formula; space group; case; experimental value; method; result
TaHf5CN5; P3m1; -; -; r²SCAN; "density 13.82 g/cc; mean distance to the closest neighbouring atom 2.248 Å; unit cell dimension a 3.208 Å; c lattice constant 15.59 Å; avg. NN distance at the Hf site (6 neighbors) 2.268 Å"
Sn2SSe; R-3m; -; -; PBE; "density 5.479 g/cc; mean distance to the closest neighbouring atom 2.958 Å; unit cell dimension a 4.212 Å; c lattice constant 20.62 Å; avg. NN distance at the Sn site (6 neighbors) 2.978 Å"
TaNb3As2N2; Pmm2; -; -; r²SCAN; "density 9.345 g/cc; mean distance to the closest neighbouring atom 2.399 Å; unit cell dimension a 3.124 Å; lattice parameter b 3.161 Å; c lattice constant 11.47 Å; avg. NN distance at the N site (6 neighbors) 2.341 Å"
Au4PdIn2Sn; Pmm2; -; -; PBEsol; "density 13.27 g/cc; mean distance to the closest neighbouring atom 2.751 Å; unit cell dimension a 3.424 Å; lattice parameter b 4.300 Å; c lattice constant 10.56 Å; avg. NN distance at the Pd site (7 neighbors) 2.833 Å"
Sc5Sn3; P6_3/mcm; -; a = 8.35, c = 6.055 Å (diffraction); PBEsol; "density 5.332 g/cc; mean distance to the closest neighbouring atom 2.897 Å; unit cell dimension a 8.343 Å; c lattice constant 6.002 Å; d_avg (Sc site to first-shell neighbours) 3.286 Å"
MgCuAsCl; I-4m2; -; -; PBE; "density 4.039 g/cc; mean distance to the closest neighbouring atom 2.578 Å; unit cell dimension a 5.047 Å; c lattice constant 12.80 Å; avg. NN distance at the As site (2 neighbors) 2.582 Å"
MgCdS2; P4/mmm; -; -; PBEsol; "density 4.448 g/cc; mean distance to the closest neighbouring atom 2.656 Å; unit cell dimension a 3.756 Å; c lattice constant 5.316 Å; avg. NN distance at the Cd site (6 neighbors) 2.656 Å"
HgMgSe2; P3m1; P3m1 order with 25% unlike pairs; -; r²SCAN; "density 5.691 g/cc; mean distance to the closest neighbouring atom 2.612 Å; unit cell dimension a 4.299 Å; c lattice constant 27.92 Å"
Ta2Si3C3Sn2; R3m; -; -; rev-vdW-DF2; "density 7.657 g/cc; mean distance to the closest neighbouring atom 2.092 Å; unit cell dimension a 3.151 Å; c lattice constant 54.44 Å; d_avg (Ta site to first-shell neighbours) 2.656 Å"
TaW3; Pm-3n; -1% biaxial strain in the (110) plane; -; PBEsol; "density 18.67 g/cc; mean distance to the closest neighbouring atom 2.606 Å; distance from tungsten to the closest atom in its first coordination shell 2.517 Å; longest W–neighbour distance in the first coordination sphere 3.133 Å; strain perpendicular to the (110) plane 1.055 %"
NbMoO4; I-4m2; -; -; PBE; "density 5.333 g/cc; mean distance to the closest neighbouring atom 2.027 Å; unit cell dimension a 4.006 Å; c lattice constant 9.814 Å; avg. NN distance at the Mo site (6 neighbors) 2.074 Å"
Ge5Sn; R32; -; -; PBEsol; "density 6.766 g/cc; mean distance to the closest neighbouring atom 2.927 Å; unit cell dimension a 5.218 Å; c lattice constant 15.05 Å; avg. NN distance at the Ge site (12 neighbors) 3.034 Å"
B20 MnSi; -; -; density = 5.9 g/cm³ (288 K), a = 4.556 Å (diffraction); PBEsol; "density 6.175 g/cc; mean distance to the closest neighbouring atom 2.259 Å; unit cell dimension a 4.470 Å; avg. NN distance at the Mn site (13 neighbors) 2.557 Å"
Ca2AlBiO6; Fm-3m; -; -; r²SCAN; "density 5.685 g/cc; mean distance to the closest neighbouring atom 2.072 Å; unit cell dimension a 7.838 Å; avg. NN distance at the Ca site (12 neighbors) 2.772 Å"
cubic CaF2; -; +1.5% uniaxial strain along [110]; unstrained CaF2 (Fm-3m): density = 3.18 g/cm³ (natural); r²SCAN; "density 3.182 g/cc; mean distance to the closest neighbouring atom 2.353 Å; distance from calcium to the closest atom in its first coordination shell 2.353 Å; longest Ca–neighbour distance in the first coordination sphere 2.377 Å; mean ε_trans -0.446 %"
BaSrMgReO6; F-43m; +0.75% uniaxial strain along [001]; -; PBE; "density 6.671 g/cc; mean distance to the closest neighbouring atom 2.141 Å; distance from magnesium to the closest atom in its first coordination shell 2.088 Å; longest Mg–neighbour distance in the first coordination sphere 2.118 Å; mean ε_trans -0.217 %"